Na4SeSO8 in F222, no. 22, [100] axis strained uniaxially by -2.4% by PET-OMat-S (machine-learned potential) -> energy relative to the unstrained structure 1.434 meV/atom, axial stress under uniaxial loading (tensile positive) -1.458 GPa
Zr$_{2}$CN in P4/mmm, +3% biaxial strain parallel to (100) by DFT (r2SCAN) -> atomic volume 13 Å^3/atom
ordered In$_{0.8}$Al$_{0.2}$P$_{0.8}$Sb$_{0.2}$ in Cm by TPSS -> computed E$_{g}$ 0.2 eV
CaMg$_{2}$Bi$_{2}$ in P-3m1 by PBE+D3(BJ) -> atomic volume 29 Å^3/atom [expt.: volume 29.76 Å³/atom (diffraction)]
WSnO$_{4}$ in P4/mmm, -2.4% biaxial strain parallel to (110) by DFT (PBE) -> perpendicular strain ε$_{⊥}$ along the (110) normal 0.959 %
Ga, sheet by DFT (PBEsol) (remark: doubtful) -> vacuum work function 4.1 eV
SnS (tin(II) sulfide) in P6$_{3}$mc by DFT (LDA) (remark: without LO-TO splitting) -> highest-frequency Γ mode without LO–TO splitting 271 1/cm
NiAsSe in Immm by DFT (PBEsol) -> density of states N(E) averaged over approximately E$_{F}$ ± 0.2 eV 0.412 states/eV per atom
Si$_{7}$Ge$_{4}$Sn$_{3}$ in Cm, +3.6% biaxial strain parallel to (010) by optB88-vdW -> energy relative to the unstrained structure 26.71 meV/atom, average in-plane stress (tensile positive) 4.509 GPa
ordered In$_{0.25}$Ga$_{0.25}$Al$_{0.5}$Sb$_{0.25}$As$_{0.75}$ in Amm2 by MACE-MPA-0 (machine-learned potential) -> Voigt–Reuss–Hill shear modulus 27.32 GPa, Hill-averaged Young's modulus 71.13 GPa
ordered Sc$_{0.5}$In$_{0.25}$Ga$_{0.25}$N in Pmm2, (001) in-plane biaxial strain of +1%, no out-of-plane cell relaxation by DFT (PBE) -> computed E$_{g}$ 1.5 eV
ordered AlAs$_{0.25}$Sb$_{0.75}$ in I-42m, +2.4% biaxial strain parallel to (001) by PET-OMAD-S (machine-learned potential) -> energy relative to the unstrained structure 7.753 meV/atom, average in-plane stress (tensile positive) 1.807 GPa